TiS3 (P21/m), on the r2SCAN+rVV10 structure; evGW0; calculated least direct gap 1.32 eV [measured: band gap = 0.9 eV (77 K, photocurrent spectroscopy)]
orthorhombic La4FeSb2S10 (No. 57), at the r²SCAN equilibrium geometry; HISS; calculated least direct gap 2.80 eV
cubic zirconium tungstate (No. 198), at the r²SCAN equilibrium geometry; DFT-HSE06; calculated least direct gap 5.27 eV [measured: band gap = 4.0 eV (powder)]
rock-salt SnTe (Fm-3m), on the r2SCAN structure; G0W0@r2SCAN; calculated least direct gap 0.27 eV [measured: band gap = 0.18 eV (NaCl type, 300 K)]
P2Se5 (P21/c), on the r2SCAN+rVV10 structure; G0W0@r2SCAN, plus r2SCAN's shift by spin-orbit coupling; calculated least direct gap 2.33 eV
cotunnite-type lead bromide, r2SCAN+rVV10 optimized structure; an optimally tuned hybrid with spin-orbit coupling; calculated least direct gap 4.15 eV [measured: band gap = 4.23 eV (from exciton spectrum)]
hercynite (iron aluminate); r2SCAN+D4; calculated least direct gap 0.77 eV
crocoite (lead chromate), at the r²SCAN equilibrium geometry; DD-r2SCANH with spin-orbit coupling; calculated least direct gap 3.43 eV [measured: band gap = 2.3 eV (monazite, monoclinic P21/n, optical absorption)]
monoclinic Zn2MoO4(SeO3) (No. 4); DFT-HSE06; calculated least direct gap 5.38 eV
monoclinic osmium tetroxide (No. 15); optB88-vdW; calculated least direct gap 3.29 eV
tetragonal Tl2CdSnSe4 (No. 121); r2SCANh; calculated least direct gap 1.47 eV [measured: band gap = 1.39 eV (optical)]
cubic diamond (carbon); B3LYP; calculated least direct gap 7.43 eV [measured: smallest direct gap = 7.0 eV (diamond, approximate, optical spectrum threshold)]
zircon-type LuVO4 (I41/amd); DFT-HSE06; calculated least direct gap 4.59 eV [measured: band gap = 3.76 eV (optical absorption)]
K2CuNbS4 (Fddd); DFT-HSE06; calculated least direct gap 3.21 eV
monoclinic cadmium tetraphosphide (No. 14), at the r²SCAN equilibrium geometry; G0W0@r2SCAN, plus r2SCAN's shift by spin-orbit coupling; calculated least direct gap 1.20 eV [measured: band gap = 1.15 eV (monoclinic, polycrystal, thermal gap from electrical measurements, resistivity and Hall constant)]
tetragonal thallium indium diselenide; vdW-DF3-opt2; calculated least direct gap 0.56 eV [measured: smallest direct gap = 1.36 eV (TlSe type, single crystal, forbidden direct transition, extrapolated to zero pressure, optical absorption)]
T′-neodymium cuprate; DFT-HSE06 (remark: 4f levels left out); calculated least direct gap 2.79 eV
hexagonal praseodymium(III) oxide, at the r²SCAN equilibrium geometry; G0W0@HSE06 (remark: 4f levels left out); calculated least direct gap 6.48 eV
NaInO2 (R-3m), on the r2SCAN structure; DD-r2SCANH with spin-orbit coupling; calculated least direct gap 5.03 eV [measured: band gap = 3.9 eV (powder)]
monazite cerium phosphate; HSE06+D3; calculated least direct gap 4.61 eV
cubic rubidium hexabromotellurate, r2SCAN+rVV10 optimized structure; DD-r2SCANH with spin-orbit coupling; calculated least direct gap 3.40 eV
trirutile magnesium tantalate; DFT-HSE06; calculated least direct gap 4.49 eV [measured: optical gap = 4.28 eV (at an unstated temperature, from the absorption edge in transmission, on a single crystal)]
P-phase NaNbO3 (Pbcm), on the r2SCAN structure; r2SCANh; calculated least direct gap 3.70 eV [measured: smallest direct gap = 4.45 eV (295 K, spectroscopic ellipsometry)]
monoclinic Ca2AlTaO6 (No. 14); HSEsol; calculated least direct gap 6.04 eV
hexagonal yttrium orthoaluminate; BLYP; calculated least direct gap 3.99 eV
wurtzite AlN (P63mc), on the r2SCAN structure; PBE0; calculated least direct gap 6.33 eV [measured: band gap = 5.9 eV (hexagonal, 293 K)]
Cs3As (P63cm); r2SCAN0; calculated least direct gap 1.33 eV
Ca12Al14O33 (I-4), on the r2SCAN structure; B3LYP; calculated least direct gap 3.52 eV [measured: Ca12Al14O33 (I-43d): optical gap = 5.0 eV (approximate value, undoped insulating)]
rhombohedral SnP2S6 (No. 146); RPBE; calculated least direct gap 1.47 eV
AgInTe2 (I-42d), on the r2SCAN+rVV10 structure; HSE06 with spin-orbit coupling; calculated least direct gap 0.75 eV [measured: smallest direct gap = 1.12 eV (300 K, absorption)]
monoclinic copper germanium sulfide, at the r²SCAN equilibrium geometry; r2SCANh; calculated least direct gap 1.03 eV [measured: band gap = 1.59 eV (exciton photoluminescence)]
AgCd2GaS4 (Pmn21), on the r2SCAN structure; evGW0; calculated least direct gap 2.58 eV [measured: band gap = 2.28 eV (single crystal, 297 K, optical absorption edge)]